Calculations on cubic Ru2FeSn (No. 225) with GGA-PBE yield a net moment of 1.04 μB/atom. Experimentally, Ru2FeSn (Fm-3m) has a saturation moment per atom of 0.825 μB (Heusler, 77 K, in a field of 7 kOe). With optB88-vdW, we obtain for tetragonal MnIrGa2 (No. 123) a net moment of 0.57 μB/atom. Calculations on tetragonal CsK2CoF5 (No. 127) with PBE+U yield a net moment of 0.33 μB/atom. With GGA-PBEsol, we obtain for orthorhombic H2MnFeO4 (No. 26) (-1.5% uniaxial deformation along [010]) a net moment of 0.13 μB/atom. Calculations on L12 Fe3Pt (Pm-3m) with LDA yield a net moment of 1.53 μB/atom. Experimentally, Fe3Pt (Pm-3m) has a saturation moment per atom of 2.24 μB (Cu3Au type, 0 K, ordered state). With GGA-PBEsol, we obtain for tetrataenite (NiFe) (biaxially strained by +3% in the (100) plane, cell otherwise fixed) a net moment of 1.61 μB/atom. As measured, unstrained Fe0.5Ni0.5 (alloy, Fm-3m) has a saturation moment per atom of 1.69 μB (experimental value quoted from Swartzendruber et al.). With LDA, we obtain for trigonal CdCuO2 (No. 156) (+0.8% uniaxial deformation along [0001]) a net moment of 0.00 μB/atom. Calculations on monoclinic Co2PdMn (No. 11) with r²SCAN yield a net moment of 1.77 μB/atom. Calculations on orthorhombic PdPtNi2 (No. 65) (in the unit cell of FePtNi2) with LDA yield a net moment of 0.45 μB/atom. With rev-vdW-DF2, we obtain for monoclinic MnPtS4 (No. 10) (in the unit cell of TiPtS4) a net moment of 0.50 μB/atom. With PBE+U, we obtain for rhombohedral CdMn6CrO12 (No. 148) a net moment of 1.30 μB/atom. With GGA-PBEsol, we obtain for Ni3Cu (P-6m2) a net moment of 0.39 μB/atom. Calculations on rhombohedral BiFeO3 (R3c) with r²SCAN yield a net moment of 0.00 μB/atom. In experiments on BiFeO3 (perovskite), the saturation moment per atom is 0.01 μB (in a saturating field, 5 K, weak ferromagnetism of canted antiferromagnet, epitaxial film, SQUID magnetometry). Calculations on tetragonal LaMnSi (No. 129) (AFM stacking of FM (001) layers) with GGA-PBEsol yield a net moment of 0.00 μB/atom. In the lab, LaMnSi (PbFCl type, P4/nmm) shows a saturation moment per atom of 0.08 μB. Calculations on tetragonal TiNbO4 (No. 115) (at p = 1.5 GPa) with r²SCAN yield a net moment of 0.17 μB/atom. With AM05, we obtain for trigonal CrMnP2 (No. 164) (in the unit cell of CrMnAs2) a net moment of 1.36 μB/atom. With GGA-PBEsol, we obtain for Rh2Cu (I4/mcm) a net moment of 0.49 μB/atom. With GGA-PBEsol, we obtain for Fe5SnN6 (C2/m) a net moment of 1.02 μB/atom. Calculations on rhombohedral NaY2FeO6 (No. 148) (+3% uniaxial deformation along [0001]) with mBJ yield a net moment of 0.30 μB/atom. With LDA, we obtain for tetragonal Fe4Pt5Ni7 (No. 115) (+4.5% shear deformation between [100] and [001]) a net moment of 1.14 μB/atom. With SCAN, we obtain for NiAs-type CrTe (P63/mmc) a net moment of 2.00 μB/atom. In experiments on it, the saturation moment per atom is 1.2 μB (hexagonal pyrrhotite structure, 0 K). With revPBE, we obtain for hexagonal ScNbFe4 (No. 187) (at p = 5 GPa) a net moment of 0.92 μB/atom. Experiment gives Sc0.5Nb0.5Fe2 (alloy, P63/mmc) at ambient pressure a saturation moment per atom of 0.1433 μB (4 K, magnetometry). Calculations on tetragonal Sr2HfRuO6 (No. 123) (biaxially strained by -1.5% in the (110) plane) with optB88-vdW yield a net moment of 0.08 μB/atom. Calculations on Na2Zr2MnF14 (C2/m) with r²SCAN yield a net moment of 0.16 μB/atom.